First-principles data

crystal, space group, case, method, remark, result, observed
triclinic C6H12N2S4, P-1, at 1 GPa, r²SCAN+D3(BJ), -, lattice parameter a 5.614 Å; lattice parameter b 6.417 Å; cell length c 7.407 Å; theoretical density 1.679 g/cm3; mean nearest-neighbor separation 1.203 Å; minimum first-shell distance around H 1.030 Å, -
orthorhombic SiI3At, Pmn21, -, revTPSS, -, electron band mass 1.83 m_0, -
hexagonal ZrV3C2N2, P-6m2, -, PET-OMat-S (machine-learned potential), -, K0 274 GPa, -
Hf2SnSe6, C2/m, -, r²SCAN+rVV10, -, minimum first-shell distance around Hf 2.636 Å; longest Hf–neighbour distance in the first coordination sphere 2.736 Å, -
cubic lead indium niobium oxide (Pb2InNbO6), Fm-3m, -, PBEsol, doubtful, reciprocal of the direction-averaged inverse hole effective mass 1.602 m_0, -
orthorhombic Co-Pd-Pt compound Co2Pd3Pt3, Fmmm, -, HSE06, not the ground state, density of states N(E) averaged over approximately EF ± 0.4 eV 0.567 states/eV per atom; spin polarisation near the Fermi level -15.05 %; highest spin magnetic moment among all atomic sites 2.670 Bohr magnetons, -
triclinic Ru-Ir-Ni-Al compound RuIrNi3Al5, P-1, "P-1 configuration, 33% heteroatomic pairs", r2SCAN, -, theoretical density 7.436 g/cm3; mean nearest-neighbor separation 2.431 Å; lattice parameter a 6.067 Å; lattice parameter b 6.558 Å; cell length c 7.959 Å, -
orthorhombic Nb-Ni compound NbNi3, Pmmn, -2% [100] uniaxial strain, SG4, -, average volume per atom 11.8 Å³/atom, unstrained NbNi3 (Pmmn): volume = 12.44 Å³/atom (diffraction)
tetragonal SrPt2SiGe, I4mm, -, LDA, -, density of states N(E) averaged over approximately EF ± 0.2 eV 0.527 states/eV per atom, -
rhombohedral GeCl3, R-3, -, HSE06+D3, -, calculated min. direct gap 4.884 eV, -
trigonal Cu-In-Ni-Sn compound CuInNiSn2, P3m1, -, r2SCAN, -, theoretical density 8.107 g/cm3; mean nearest-neighbor separation 2.699 Å; lattice parameter a 4.357 Å; cell length c 5.912 Å; mean distance between the indium site and the 11 closest atoms 3.019 Å, -
orthorhombic CSe2, Pbcn, at 6 GPa, HSE06+D3(BJ), -, calculated bandgap energy 1.46 eV, -
cubic platinum zirconium oxide (Pt3ZrO), Pm-3m, -, HSE06, -, formation enthalpy -0.12 eV per atom, -
tetragonal Eu-Cu-Sn compound EuCu4Sn2, I4/mcm, -, PBEsol, -, density of states N(E) averaged over approximately EF ± 0.4 eV 1.147 states/eV per atom; spin polarisation near the Fermi level 75.45 %; highest spin magnetic moment among all atomic sites 6.808 Bohr magnetons, -
LaIn2, P6/mmm, on the lattice of GdIn2, LDA (VWN), -, calculated bandgap energy 0.00 eV, -
PuSb, Fm-3m, -, MACE-MPA-0 (machine-learned potential), -, formation enthalpy -0.70 eV per atom, formation enthalpy = -150 kJ/mol (298 K)